Simulation summary

Q: What does DSH give for Zn3S2Se (R3m) (+1.5% biaxial strain in the (0001) plane)?
A: The calculated electronic band gap is 3.26 eV.

Q: What does LDA give for Hg2Zn3S2Te3 (Imm2)?
A: The calculated electronic band gap is 0.00 eV.

Q: What does EV93 give for Cs4AuCuAs2 (C2/m) (-1.5% uniaxial strain along [100])?
A: The calculated electronic band gap is 1.17 eV.

Q: What does LC-ωPBE give for rocksalt PbSe (applied [110]–[001] shear of +4.5%)?
A: The calculated electronic band gap is 3.89 eV.
When unstrained PbSe (Fm-3m) is measured, the band gap is 0.27 eV (powder, diffuse reflectance).

Q: What does HISS+SOC give for Ti2IrSi5 (C222)?
A: The calculated electronic band gap is 0.00 eV.

Q: What does HSE06 give for Tl3AsO4 (P6_3)?
A: The calculated electronic band gap is 3.55 eV.

Q: What does DSH give for KRbAsOF5 (Imm2)?
A: The calculated electronic band gap is 9.34 eV.

Task: estimate the HSE06 result for CdGaSbS (R3m).
Answer: calculated electronic band gap 0.89 eV

Q: What does HSE06 give for HfTiZnIn (P4mm) (under biaxial strain of -1.2% in the (001) plane)?
A: The calculated electronic band gap is 0.00 eV.

Task: estimate the SCAN+rVV10 result for Heusler ScPd2Sn (Fm-3m) (under uniaxial strain of +3% in the [001] direction).
Answer: calculated electronic band gap 0.00 eV
As measured, unstrained ScPd2Sn (Fm-3m) has a band gap of 0 eV (a metal, no gap).

Task: estimate the LDA result for Ca2OTe (I-42d) (on the lattice of Cd2OTe).
Answer: calculated electronic band gap 1.72 eV

Q: What does HSE06 give for Ag (R-3m)?
A: The calculated electronic band gap is 0.00 eV.
Experimentally, Ag (Fm-3m) has a band gap of 0 eV (a metal, no gap).

Task: estimate the HSE06 result for fluorite CaF2 (starting from the Immm structure).
Answer: calculated electronic band gap 9.34 eV
In the lab, it shows a band gap of 12.2 eV (fluorite, low temperature).

Task: estimate the r2SCAN-L result for HfPbGe2O8 (C2/m).
Answer: calculated electronic band gap 1.17 eV

Q: What does HSEsol give for Hf2InN (R3m)?
A: The calculated electronic band gap is 0.00 eV.

Task: estimate the HSE06 result for SrAlSn (P-6m2).
Answer: calculated electronic band gap 0.00 eV

Task: estimate the BEEF-vdW result for Pd2Ni4AgAuSn4 (Immm).
Answer: calculated electronic band gap 0.00 eV

Task: estimate the M08-HX result for rhombohedral Al4C3 (applied [1-100]–[0001] shear of +1.12%).
Answer: calculated electronic band gap 4.58 eV
Experimentally, unstrained Al4C3 (R-3m) has a band gap of 2.3 eV (single crystal, optical absorption).

Q: What does M08-SO give for CdZnIn4O8 (R3m) (under biaxial strain of -0.8% in the (0001) plane)?
A: The calculated electronic band gap is 4.83 eV.

Q: What does r2SCAN give for Hf3NbCN3 (Immm)?
A: The calculated electronic band gap is 0.00 eV.

Task: estimate the HSE06 result for CdPd2Cu (Fm-3m) (with the lattice vectors of ZnPd2Cu).
Answer: calculated electronic band gap 0.00 eV

Q: What does HSE06+D3(BJ) give for HfSn2Se6 (R-3) (under uniaxial strain of +3.6% in the [11-20] direction, other dimensions fixed)?
A: The calculated electronic band gap is 0.50 eV.

Q: What does evGW0@r2SCAN give for BaCaAgBi (F-43m)?
A: The calculated electronic band gap is 0.40 eV.

Task: estimate the Hartree-Fock result for La2Mn2O3Te2 (I4/mmm) (under biaxial strain of -2.4% in the (100) plane).
Answer: calculated electronic band gap 8.53 eV